We ran PET-OMat-S (machine-learned potential) on sinoite (N2OSi2) ((001) biaxial strain, ε = +1%) and found that its volume per atom is 12 Å³ per atom. Experiment gives unstrained N2OSi2 (Cmc21) a volume of 11.81 Å³/atom (diffraction).

We ran DFT-PBEsol on AlF3 in Pm-3m (+1.5% biaxial strain in the (111) plane) and found that its volume per atom is 12 Å³ per atom. In experiments on unstrained AlF3 (R-3c), the volume is 10.92 Å³/atom (diffraction).